Simulation summary

With PBE+D3(BJ), we obtain for Pb substituting for Sb in SbSBr (space group Pnma) (12.5% Pb) (remark: doubtful: the moment doesn't fit the electron count, so bands are partly filled on this k-mesh) a computed widest gap near the Fermi level of 1.569 eV and a computed gap between filled and empty levels of 0.000 eV. Experimentally, undoped SbSBr (Pnma) has a band gap of 2.22 eV.

With r2SCAN meta-GGA, we obtain for Li2GeTeO6 (space group R3, #146) a computed widest gap near the Fermi level of 2.210 eV and a computed gap between filled and empty levels of 2.210 eV. Measurements on Li2GeTeO6 (R3) find a band gap of 4.65 eV (powder, diffuse reflectance).

With PBE0@PBE, we obtain for a neutral Se-site vacancy in LiSbSe2 (space group R-3m, #166) (28-site supercell) a computed widest gap near the Fermi level of 1.584 eV and a computed gap between filled and empty levels of 1.584 eV.

Calculations on substitutional Se on the As site (site 5 of 6) in GaB5As6 (space group Cm, #8) (1-in-18 replacement) with DFT-LDA yield a computed widest gap near the Fermi level of 0.227 eV and a computed gap between filled and empty levels of 0.000 eV.

Calculations on Ge7Si (space group Amm2) with rSCAN yield a computed widest gap near the Fermi level of 0.258 eV and a computed gap between filled and empty levels of 0.258 eV.

Calculations on substitutional Cs on the Ba site (site 1 of 2) in Ba2SrTi3O9 (space group Amm2, #38) (1-in-4 replacement) with DFT (PBEsol) yield a computed widest gap near the Fermi level of 1.968 eV and a computed gap between filled and empty levels of 0.000 eV.

Calculations on a neutral Si vacancy (site 1 of 3) in HfTiZr2Si4O16 (space group C2) (24-atom cell) with DFT (PBE) yield a computed widest gap near the Fermi level of 2.220 eV and a computed gap between filled and empty levels of 0.542 eV.

Calculations on willemite-II Si3N4 (space group I-43d, #220) with PBE0@PBE yield a computed widest gap near the Fermi level of 6.223 eV and a computed gap between filled and empty levels of 6.223 eV. In the lab, Si3N4 (amorphous) shows a band gap of 5.0 eV (approximate value).

With r2SCANh, we obtain for substitutional N on the O site in ordered Mg0.5Zn0.5O (space group R-3m, #166) (1-in-14 replacement) a computed widest gap near the Fermi level of 3.042 eV, a computed gap between filled and empty levels of 0.000 eV, a net spin moment of the cell of 1 μB and a largest spin moment on one atom of 0.394 μB. Measurements on Mg0.5Zn0.5O (alloy, P63mc) find a band gap of 4.5 eV (film).

Calculations on a neutral Ge interstitial in GeSiO4 (space group C2221) (24-atom cell) with HSE06 hybrid DFT yield a computed widest gap near the Fermi level of 3.592 eV and a computed gap between filled and empty levels of 3.592 eV.

With DFT-LDA, we obtain for a neutral Se-site vacancy (site 3 of 4) in WSSe (space group Pm, #6) (24-site supercell) a computed widest gap near the Fermi level of 0.569 eV and a computed gap between filled and empty levels of 0.569 eV. Experiment gives WSSe (P3m1) an optical gap of 1.9 eV (film, 1 layer, 0 K, photoluminescence).

With r2SCAN meta-GGA, we obtain for a neutral Si vacancy in zinc-blende SiGe (space group F-43m) (54-atom cell) a computed widest gap near the Fermi level of 0.205 eV and a computed gap between filled and empty levels of 0.000 eV. When Si0.5Ge0.5 (alloy, amorphous) is measured, the optical gap is 1.45 eV (film, hydrogenated a-Si,Ge:H, about 50 at.% Ge, glow discharge, Tauc plot).

Calculations on substitutional N on the O site (site 2 of 4) in BaSrTi2O6 (space group Amm2, #38) (dopant: N, 16.7%) with r2SCAN meta-GGA yield a computed widest gap near the Fermi level of 1.046 eV and a computed gap between filled and empty levels of 0.000 eV. In the lab, BaSrTi2O6 (alloy, Pm-3m) shows a band gap of 3.46 eV (film, optical absorption edge).

Calculations on substitutional Zn on the Al site in AlSb (1-in-16 replacement) with mBJ yield a computed widest gap near the Fermi level of 1.677 eV and a computed gap between filled and empty levels of 0.000 eV. In the lab, undoped AlSb (zincblende, F-43m) shows a band gap of 1.6 eV (0 K).

With HSE06@PBE, we obtain for LiCaIrH6 (space group F-43m, #216) a computed widest gap near the Fermi level of 4.743 eV and a computed gap between filled and empty levels of 4.743 eV.

Calculations on neutral Pt on the Se site (site 2 of 2) in Pt4TeS3Se4 (space group P3, #143) (36-site supercell) with SCAN yield a computed widest gap near the Fermi level of 0.373 eV and a computed gap between filled and empty levels of 0.373 eV.

Calculations on B11SiAs2 (space group C2/m) (close pair) with DFT (PBEsol) (remark: doubtful: the cell, or its vacuum, may be too small for this result) yield a computed widest gap near the Fermi level of 0.362 eV and a computed gap between filled and empty levels of 0.362 eV.

With HSE06@PBE, we obtain for CdHgSnS4 (space group I-4, #82) a computed widest gap near the Fermi level of 1.885 eV and a computed gap between filled and empty levels of 1.885 eV.

Calculations on ordered WS0.25Se1.75 (space group P3m1, #156) with HSE06 hybrid DFT yield a computed widest gap near the Fermi level of 1.261 eV and a computed gap between filled and empty levels of 1.261 eV.

Calculations on substitutional C on the N site (site 4 of 6) in Ga2AlN3 (space group Cm, #8) (dopant: C, 16.7%) with PBE+D3(BJ) yield a computed widest gap near the Fermi level of 1.486 eV and a computed gap between filled and empty levels of 0.000 eV. In experiments on Ga2AlN3 (alloy, P63mc), the band gap is 4.09 eV (film, photoluminescence peak).

With r2SCAN+rVV10, we obtain for substitutional Sn on the Ge site in In4SiGe3O14 (space group R-3m, #166) (1-in-6 replacement) a computed widest gap near the Fermi level of 1.984 eV and a computed gap between filled and empty levels of 1.984 eV.

With HSE06@PBE, we obtain for substitutional N on the O site (next to 1 Nb and 2 Ta) in TaNbO5 (space group Pmc21, #26) (1-in-20 replacement) (remark: doubtful) a computed widest gap near the Fermi level of 2.162 eV.

With DFT (PBE), we obtain for BaSrF2I2 (space group Imma, #74) a computed widest gap near the Fermi level of 4.285 eV and a computed gap between filled and empty levels of 4.285 eV.

With DFT (PBE), we obtain for MgCr2O4 (space group I41/amd) a computed widest gap near the Fermi level of 1.677 eV and a computed gap between filled and empty levels of 1.677 eV. As measured, MgCr2O4 (Fd-3m) has a band gap of 2.98 eV (nanostructure).

Calculations on substitutional Cl on the Se site in ordered GaSe0.25S0.75 (space group P3m1, #156) (1-in-4 replacement) with revPBE+D3(BJ) yield a computed widest gap near the Fermi level of 1.024 eV and a computed gap between filled and empty levels of 0.000 eV.

With B3LYP, we obtain for substitutional Cd on the Ga site in Li2GaAlO4 (space group C2/m, #12) (1-in-4 replacement) a computed widest gap near the Fermi level of 5.056 eV, a computed gap between filled and empty levels of 0.000 eV, a net spin moment of the cell of 1 μB and a largest spin moment on one atom of 0.159 μB.

With DFT (PBE), we obtain for a neutral F interstitial in HfZrTiGeO8 (space group I-4) (24-atom cell) a computed widest gap near the Fermi level of 2.802 eV and a computed gap between filled and empty levels of 0.128 eV.

Calculations on ordered Ge0.25Si0.75 (space group P-6m2, #187) with HSE06 hybrid DFT yield a computed widest gap near the Fermi level of 0.932 eV and a computed gap between filled and empty levels of 0.932 eV.

With HSE06@PBE, we obtain for P substituting for O (site 2 of 2) in SnO2 (space group Cmmm) (under -2.4% of biaxial strain in the (110) plane, 6.25% P) a computed widest gap near the Fermi level of 1.259 eV, a computed gap between filled and empty levels of 1.259 eV, a net spin moment of the cell of 1 μB and a largest spin moment on one atom of 0.329 μB. In experiments on undoped SnO2 (P42/mnm), the band gap is 3.6 eV (bulk).

With rev-vdW-DF2, we obtain for WMoS2Se2 (space group P-6m2, #187) a computed widest gap near the Fermi level of 0.592 eV and a computed gap between filled and empty levels of 0.592 eV. In experiments on WMoS2Se2 (alloy, P63/mmc), the optical gap is 1.74 eV (nanostructure, UV-Vis absorbance).

Calculations on substitutional Al on the Si site (site 1 of 3) in ordered Sn1.5Si1.5N4 (space group Pm, #6) (1-in-6 replacement) with HSEsol yield a computed widest gap near the Fermi level of 1.870 eV, a computed gap between filled and empty levels of 0.000 eV, a net spin moment of the cell of 0.999 μB and a largest spin moment on one atom of 0.242 μB.

Calculations on substitutional Ti on the In site (site 2 of 2) in InGa2As3 (space group R3, #146) (1-in-4 replacement) with HSE03 (remark: doubtful) yield a computed widest gap near the Fermi level of 0.284 eV.